First-principles data

FeCo2CSn (P4/mmm, tetragonal)
functional: PBE
V/N: 11.4 Å³/atom

beta-Zr2N2S
functional: r2SCAN
calculated bandgap energy: 0.93 eV
lab value: Zr2N2S (P63/mmc): optical gap = 2.9 eV (film, nanostructure, 99 nm, ellipsometry)

ordered Sn1.5Ge0.5C (P3m1, trigonal), biaxial ε_∥ = -1.2%, (0001) plane
functional: revPBE+D3(BJ)
density of states within about 0.4 eV of the Fermi energy: 0.177 states/eV per atom
mean in-plane stress σ_∥ (positive = tensile): -2.050 GPa

CuNiSn2 (P-3m1, trigonal)
functional: r2SCAN+rVV10
calculated bandgap energy: 0.00 eV

rock-salt zirconium(III) nitride, biaxially strained by +3% in the (001) plane, cell otherwise fixed
functional: PBE
remark: without LO-TO splitting
ω_max(Γ): 464 cm^-1

silicon(IV) oxide (SiO2) (Ima2, orthorhombic), biaxial ε_∥ = +1%, (001) plane
functional: WC
calculated minimum vertical band gap: 6.737 eV
lab value: unstrained SiO2 (P42/mnm): optical gap = 8.75 eV (single crystal, 290 K, optical absorption threshold)

TiSSe, ultrathin sheet
functional: LDA+SOC
density of states within about 0.2 eV of the Fermi energy: 0.221 states/eV per atom

NaMo3O9 (P6/mmm, hexagonal)
functional: PET-OMAD-S (machine-learned potential)
bulk modulus: 165 GPa